Simulation summary

Task: estimate the LAK result for a (112̄0)-oriented surface of rhombohedral In₂SbBi (No. 160) (9.5 Å film).
Answer: VBM depth below vacuum 4.47 eV

Task: estimate the GGA-PBEsol result for rhombohedral ordered Na₀.₂₅Li₀.₇₅TaO₃ (No. 155) (remark: doubtful: the cell and its end members may not have kept one structure).
Answer: mixing energy relative to LiTaO₃ and NaTaO₃ in the R3̄c structure 11.56 meV per atom

Q: What does MACE-MPA-0 (machine-learned potential) give for orthorhombic In₂AlAsSb₂ (No. 22)?
A: The volume is 25.2 Å³/atom.

Task: estimate the MACE-MPA-0 (machine-learned potential) result for monoclinic Zr₂PtNi (No. 11).
Answer: GH 41.55 GPa and isotropic Young's modulus in the Voigt–Reuss–Hill (VRH) scheme 113.0 GPa

Q: What does rigid-ion Morse (force field) give for MgGeO3 (C2/m)?
A: The lowest zone-center optical phonon frequency (negative if imaginary) is 84.31 cm-1.

Q: What does GGA-PBEsol give for a (100)-oriented surface of tetragonal ordered Sn₀.₅Si₀.₅O₂ (No. 82) (7.9 Å film)?
A: The VBM depth below vacuum is 8.42 eV.

Q: What does PET-OMat-S (machine-learned potential) give for neutral antisite Fe on the Ni sublattice in monoclinic FeNiB₂ (No. 12) (24-atom cell, from the pure elements)?
A: The formation energy E_f is -0.31 eV.

Task: estimate the GGA-PBE result for Cd substituting for Ga in zinc-blende GaSb (F-43m) (1 in 27).
Answer: lattice parameter a 6.230 Å, average distance from the dopant site to its 4 nearest neighbors 2.782 Å and ΔV/V (per-atom volumes) 0.563 %

Q: What does GGA-PBEsol give for rhombohedral Y₂CoAgBi₂ (No. 160)?
A: The lattice parameter a is 4.645 Å, the unit-cell edge length c is 22.68 Å, the calculated density is 8.964 g/cm^3, the ⟨dNN⟩ is 2.739 Å and the shortest interatomic distance is 2.588 Å.

Q: What does LDA give for trigonal MgAl₂ (No. 164)?
A: The average DOS within approximately ±0.2 eV of the Fermi level is 0.357 states/eV per atom and the average Fermi velocity is 11.68 10⁵ m/s.

Q: What does GGA-PBE give for an O-on-N substitution in trigonal Ta₂CN (No. 156) (under -3% of biaxial strain in the (0001) plane, 11.1% O)?
A: The average DOS within approximately ±0.4 eV of the Fermi level is 0.500 states/eV per atom.

Task: estimate the GGA-PBE result for a neutral vacant Si site (next to 4 Ge) in tetragonal GeSi₂ (No. 119) (30-atom cell).
Answer: average outward displacement of the defect's nearest neighbors -0.288 Å and maximum atomic displacement in the host lattice 0.320 Å

Task: estimate the PW91 result for the (100) surface of La2NiS4 (I4/mmm) (11.7 Å film).
Answer: work function 4.95 eV

Task: estimate the MACE-MPA-0 (machine-learned potential) result for a (100)-oriented surface of orthorhombic MgSn (No. 59) (5.3 Å film).
Answer: surface energy γ 0.50 J m-2

Task: estimate the GGA-PBEsol result for tetragonal PaC₂ (No. 139).
Answer: E_f -0.30 eV atom⁻¹

Task: estimate the PET-OMAD-S+D3(BJ) (machine-learned potential) result for a two-dimensional structure of rhombohedral ZrNCl (No. 166) (2 layers).
Answer: cleavage energy 0.45 J m-2

Task: estimate the PBE+D3(BJ) result for a neutral vacant Se site (site 2 of 3) in monoclinic ordered SnS₁.₂₅Se₀.₇₅ (No. 6) (24-atom cell).
Answer: average outward displacement of the defect's nearest neighbors -0.002 Å and maximum atomic displacement in the host lattice 0.641 Å

Q: What does HSE give for the (11-20) surface of CuPt-ordered In2AsSb (R3m) (4.5 Å film)?
A: The conduction band minimum below the vacuum level is 3.46 eV.

Q: What does AM05 give for a (001)-oriented surface of MnP-type NiSi (5.5 Å film)?
A: The average DOS within approximately ±0.2 eV of the Fermi level is 0.578 states/eV per atom.

Q: What does r²SCAN give for a neutral vacant Co site in orthorhombic CoPt₂NiAl₄ (No. 38) (under +1.5% of biaxial strain in the (001) plane (on the ordered crystal's own axes), 32-atom cell, from the pure elements) (remark: doubtful: it includes the strain energy of another functional's geometry)?
A: The formation energy E_f is -0.26 eV.

Task: estimate the GGA-PBE result for monoclinic ordered Al₀.₇In₀.₁Ga₀.₂P (No. 6).
Answer: E_f -0.55 eV atom⁻¹

Task: estimate the GGA-PBE result for a two-dimensional structure of alpha-GeS (4 layers).
Answer: conduction band minimum below the vacuum level 3.41 eV
Measurements on GeS (Pnma) find an electron affinity of 4.11 eV (photoemission ionisation energy minus band gap).

Q: What does PBE+D3(BJ) give for a two-dimensional structure of monoclinic MoReS₄ (No. 12) (2 layers)?
A: The cleavage energy is 0.59 J m-2.

Q: What does LDA give for a (111)-oriented surface of vacancy-ordered double perovskite Rb₂TeCl₆ (18.3 Å film) (remark: doubtful: it includes the strain energy of another functional's geometry)?
A: The surface energy γ is 0.15 J m-2.